DFT results

## AlBP2 (P-4m2), +1% biaxial strain in the (001) plane
DFT (r2SCAN) results
remark: without LO-TO splitting
highest phonon wavenumber at q = 0 (without LO–TO splitting): 665 cm^-1

## tin monocarbide (#136)
PET-OMAD-S+D3(BJ) (machine-learned potential) results
remark: without LO-TO splitting
highest phonon wavenumber at q = 0 (without LO–TO splitting): 693 cm^-1

## KRhSe$_2$ (#166)
MACE-MPA-0 (machine-learned potential) results
remark: without LO-TO splitting
highest phonon wavenumber at q = 0 (without LO–TO splitting): 207 cm^-1

## Ca3Cu2Zn2P4 (P-3m1), -1.5% uniaxial strain along [0001]
DFT (r2SCAN) results
remark: without LO-TO splitting
highest phonon wavenumber at q = 0 (without LO–TO splitting): 327 cm^-1

## SrMgZn$_2$F$_8$ (#65), +0.8% (001) biaxial strain
DFT (r2SCAN) results
remark: without LO-TO splitting
highest phonon wavenumber at q = 0 (without LO–TO splitting): 500 cm^-1

## ZrTaSi (#139), [001], [100] shear strain component = +4.5%
DFT (r2SCAN) results
remark: without LO-TO splitting
highest phonon wavenumber at q = 0 (without LO–TO splitting): 355 cm^-1

## AgTlTe (P-6m2)
DFT-PBEsol results
remark: without LO-TO splitting
highest phonon wavenumber at q = 0 (without LO–TO splitting): 156 cm^-1

## wurtzite cadmium(II) sulfide (#186)
hybrid DFT (HSE06) results
remark: without LO-TO splitting
highest phonon wavenumber at q = 0 (without LO–TO splitting): 296 cm^-1
experimental value: CdS (F-43m): highest zone-centre phonon 246 cm⁻¹ (film, 4.1 nm, 100 K, in situ resonant Raman)

## ordered Ga$_{0.5}$Al$_{0.5}$P$_{0.75}$Sb$_{0.25}$ (#5)
DFT-PBEsol results
remark: without LO-TO splitting
highest phonon wavenumber at q = 0 (without LO–TO splitting): 430 cm^-1

## ordered Ta$_{0.5}$Nb$_{0.5}$P (#25), +1.5% (010) biaxial strain
DFT-PBEsol results
remark: without LO-TO splitting
highest phonon wavenumber at q = 0 (without LO–TO splitting): 393 cm^-1

## half-Heusler TaPtGa
PET-OMAD-S (machine-learned potential) results
remark: without LO-TO splitting
highest phonon wavenumber at q = 0 (without LO–TO splitting): 200 cm^-1

## BeAg2GeS4 (I-4)
DFT (r2SCAN) results
remark: without LO-TO splitting
highest phonon wavenumber at q = 0 (without LO–TO splitting): 512 cm^-1

## yttrium selenide fluoride (#129)
DFT-PBEsol results
remark: without LO-TO splitting
highest phonon wavenumber at q = 0 (without LO–TO splitting): 267 cm^-1

## RbKNaP (#186)
hybrid DFT (HSE06) results
remark: without LO-TO splitting
highest phonon wavenumber at q = 0 (without LO–TO splitting): 181 cm^-1

## chalcopyrite ZnGeP2 (I-42d), +3.38% shear strain between [100] and [001]
DFT-PBEsol results
remark: without LO-TO splitting
highest phonon wavenumber at q = 0 (without LO–TO splitting): 388 cm^-1
experimental value: unstrained ZnGeP2 (I-42d): highest zone-centre phonon 399 cm⁻¹ (optical phonon spectroscopy)

## MgTi$_2$Au$_3$ (#123)
DFT (r2SCAN) results
remark: without LO-TO splitting
highest phonon wavenumber at q = 0 (without LO–TO splitting): 241 cm^-1